Crystal & Symmetry & Method & Result & experiment \\
\hline
sodium lutetium sulfide & R$\bar{3}$m, no. 166 & r2SCAN+rVV10 & cell volume per atom 21 Å³/atom & volume = 21.49 Å³/atom (293 K, diffraction) \\
zirconium trichloride & P6$_3$/mcm, no. 193 & optB88-vdW & magnetic moment 0.0 μB/atom & - \\